Simulation summary

1. Sn$_2$Ge$_2$STe$_3$ [R3m], (0001) plane strained biaxially by -1.5%: r2SCAN strain normal to the (0001) plane 2.274 %
2. TiRuSi [I4mm]: optB88-vdW formation energy -0.56 eV per atom
3. Pt2Ni3 [R-3m]: HISS density of states within about 0.2 eV of the Fermi level 0.258 states/eV per atom, spin polarisation near the Fermi level 1.16 %, largest spin moment on one atom 1.274 μB
4. wurtzite BP [P63mc], +1% uniaxial strain along [11-20]: HSE06 computed smallest direct gap 3.522 eV; vs experiment: BP (F-43m): smallest direct gap = 4.25 eV (film, photo- and electroreflectance)
5. HgSiF6 [R-3]: r2SCAN+rVV10 formation energy -2.78 eV per atom
6. AuAgRb$_2$Te$_2$ [P$\bar{6}$m2]: PBEsol (remark: without LO-TO splitting) highest zone-center phonon 149 cm⁻¹
7. Al$_2$AsSb [R3m], under uniaxial strain of +1% in the [0001] direction: TPSSh computed smallest direct gap 1.160 eV
8. V$_3$ZrC$_4$ [Pmmm]: PET-OMat-S (machine-learned potential) bulk modulus 258 GPa
9. Zn$_4$NiCa [P$\bar{6}$m2], fixed CaNiCu$_4$ cell: PBEsol resistivity from phonons at 300 K (in the basal plane) 14.73 μΩ cm, resistivity from phonons at 300 K (along c) 9.574 μΩ cm, electron-phonon coupling constant λ 0.394, electrons' mean free path at 300 K 9.332 nm
10. W$_3$HfTa [I4mm]: SevenNet-l3i5 (machine-learned potential) volume 17.6 Å³ per atom
11. Al$_5$PBi$_2$Sb$_2$ [Imm2]: LDA electron effective mass 0.10 electron masses
12. Bi2Te3-type In$_2$Te$_3$, under uniaxial strain of -1.2% in the [0001] direction: rVV10 lowest optical phonon at the zone centre (negative if imaginary) 15.85 cm⁻¹
13. Zn$_3$FeTi$_2$ [R$\bar{3}$m]: PBEsol (remark: doubtful) magnetic moment 0.00 μB per atom
14. W$_2$N [P6$_3$/mmc]: r2SCAN density of states within about 0.2 eV of the Fermi level 0.572 states/eV per atom, Drude plasma energy (mean over directions) 5.540 eV, Drude plasma energy (in the basal plane) 5.406 eV, Drude plasma energy (along c) 5.797 eV, resistivity times mean free path, ρλ (mean over directions) 8.589 10⁻¹⁶ Ω m², resistivity times mean free path, ρλ (in the basal plane) 8.825 10⁻¹⁶ Ω m²
15. Rb6Au2IBr3 [C2]: PET-MAD-S 1.6+D3(BJ) (machine-learned potential) (remark: without LO-TO splitting) highest zone-center phonon 107 cm⁻¹
16. Rh$_2$IrV [P4/mmm]: PBEsol computed band gap 0.00 eV